DFT results

Within PET-OMat-S (machine-learned potential), α-Si3N4 [P31c] is found to have a lowest Γ-point phonon frequency excluding acoustic modes (imaginary reported as negative) of 147.5 cm^-1.
A two-dimensional structure of SnSeTe was studied in DFT-PBE (remark: doubtful), where its workfunction equals 5.34 eV.
Experimentally, SnS2 (berndtite, P-3m1) has a formation enthalpy of -36.7 kcal/mol. Within PET-OMat-S+D3(BJ) (machine-learned potential), 4H-SnS2 [P6_3mc] is found to have an enthalpy of formation of -0.55 eV atom⁻¹.
Within PET-OMat-S (machine-learned potential), orthorhombic Ag2PbGeTe4 [Ama2] (biaxial ε∥ = -2.4%, (001) plane) is found to have a total energy per atom referenced to zero strain of 4.721 meV/atom and a mean in-plane stress σ∥ (positive = tensile) of -0.987 GPa.
Within PW91, rhombohedral BaNi2P2O8 [R-3] (remark: doubtful: it includes the strain energy of another functional's geometry) is found to have an enthalpy of formation of -2.01 eV atom⁻¹.
cubic ordered Sn0.625Si0.375 [P-43m] was studied in DFT-r2SCAN, where its bulk modulus equals 57 GPa.
monoclinic ordered PdNiSi0.5Ge1.5 [Pm] (biaxial ε∥ = -2%, (001) plane) was studied in DFT-PBEsol, where its longest Pd bond length in the first coordination shell equals 2.915 Å and its (001) out-of-plane strain equals 2.406 %.
In experiments on NiTe2 (P-3m1), the volume is 22.94 Å³/atom (diffraction). cubic nickel telluride (NiTe2) [Pa-3] was studied in DFT (LDA), where its atomic volume equals 20.9 Å³ per atom.
monoclinic ordered Mg0.25Zn0.75S0.5Se0.5 [Cm] was studied in DFT-PBEsol, where its density equals 4.251 g cm⁻³, its mean nearest-neighbour distance equals 2.379 Å, its unit-cell parameter a equals 13.12 Å, its lattice parameter b equals 3.926 Å, its c-axis lattice parameter equals 6.812 Å and its interaxial angle β in the conventional cell equals 99.85 deg.
Within DFT-PBE, GeZn2O3 [P3m1] is found to have an atomic volume of 13.7 Å³ per atom.
Within DFT-PBEsol, Mg2CdZnSe4 [P3m1] is found to have a harmonic mean of the directional hole effective masses of 0.376 mₑ, a Hill shear modulus of 16.47 GPa, an aggregate Young's modulus Y (VRH) of 44.69 GPa, an elastic tensor component C11 of 74.69 GPa and an elastic tensor component C12 of 42.75 GPa.
Within PET-OMat-S (machine-learned potential), tetragonal molybdenum titanium sulfide (MoTiS4) [P-4m2] is found to have an atomic volume of 18.0 Å³ per atom.